Calculated properties

HSE06+D3 run on SiBr₂Cl in C2/m, under an applied pressure of 2 GPa finished: volume = 28.7 Å³/atom
WC run on hafnium germanate in Cmmm, +2% (001) biaxial strain finished: volume = 11.4 Å³/atom; vs measured: unstrained HfGeO4 (I41/a): volume = 10.34 Å³/atom (diffraction)
HSE06 run on TaAgCs₂Se₄ in Fddd finished: volume = 37.2 Å³/atom
r²SCAN run on Mg2LaSi2 in P4/mmm finished: volume = 21.7 Å³/atom
r2SCAN+SOC run on TaAu in Cmme finished: volume = 17.5 Å³/atom
AM05 run on tetragonal tungsten(VI) oxide in P4/ncc finished: volume = 13.6 Å³/atom; vs measured: volume = 13.74 Å³/atom (diffraction)
r2SCAN+D4 run on Al7N2P5 in R3m finished: volume = 17.3 Å³/atom
r²SCAN run on Ga₃In₄P₃As₄ in R3m, +3% uniaxial deformation along [0001] finished: volume = 25.3 Å³/atom
r²SCAN run on Au₅Sc in P4/mmm finished: volume = 18.1 Å³/atom
HSE06 run on Ba2CuAuO4 in P4/mmm, -1% biaxial strain in the (100) plane finished: volume = 17.0 Å³/atom
BLYP+U run on TiHfN₂O in I4mm, +1.6% (110) biaxial strain finished: volume = 16.9 Å³/atom
AM05 run on CuMoTi in P4/nmm finished: volume = 14.2 Å³/atom
HSE06 run on IrRhZnGa in F-43m finished: volume = 13.5 Å³/atom
LAK run on Be₂KCsBr₆ in Cm finished: volume = 31.5 Å³/atom
PET-OMAD-S+D3(BJ) (machine-learned potential) run on Li2SiS3 in Cmc21, at 2 GPa finished: volume = 17.6 Å³/atom
optB88-vdW run on wurtzite ZnS in P63mc, -2.4% uniaxial strain along [11-20] finished: volume = 20.3 Å³/atom; vs measured: unstrained ZnS (P63mc): volume = 19.81 Å³/atom (diffraction)
r²SCAN run on GaSbTa₂O₈ in P2 finished: volume = 11.9 Å³/atom
r²SCAN run on TaMoSi2As2 in P4mm finished: volume = 15.7 Å³/atom
SevenNet-0 (machine-learned potential) run on ScRbO₂ in P6₃/mmc, under an applied pressure of 3 GPa finished: volume = 14.6 Å³/atom; vs measured: ScRbO2 (P63/mmc) at ambient pressure: volume = 14.63 Å³/atom (diffraction)
PET-OMat-S (machine-learned potential) run on Al₄BAs₃Sb₂ in R3m, under an applied pressure of 0.5 GPa finished: volume = 24.1 Å³/atom
MACE-MPA-0 (machine-learned potential) run on ZnCd₃STe₃ in R3m finished: volume = 32.3 Å³/atom
PET-MAD-S 1.6 (machine-learned potential) run on LaSF in P-6m2 finished: volume = 19.8 Å³/atom; vs measured: LaSF (P4/nmm): volume = 18.96 Å³/atom (diffraction)
r²SCAN run on TiNbSi in I4/mmm finished: volume = 15.7 Å³/atom
HSE06 run on AlAuTi in Cmcm finished: volume = 16.2 Å³/atom
MACE-MPA-0+D3(BJ) (machine-learned potential) run on Bi₃ScSe₄Te₂ in Cm finished: volume = 29.2 Å³/atom
GGA-PBEsol run on CdScLaMg in F4̄3m, +1% uniaxial deformation along [100] finished: volume = 25.7 Å³/atom
r²SCAN run on CoZrGe₂Si₂ in R3m finished: volume = 16.3 Å³/atom
r2SCAN+SOC run on Hf5Cd in P4/mmm finished: volume = 22.0 Å³/atom
r²SCAN run on Mo₂ZrSiC₄ in P3m1, -1% (101̄0) biaxial strain finished: volume = 12.8 Å³/atom
PET-MAD-S 1.6 (machine-learned potential) run on ZnMg₃O₄ in Cmmm, under an applied pressure of 2 GPa finished: volume = 9.3 Å³/atom
r2SCAN+D3(BJ) run on Sn₂TiSe₆ in C2/m finished: volume = 25.1 Å³/atom
GGA-PBEsol run on LaYZn2In2 in P-3m1 finished: volume = 23.4 Å³/atom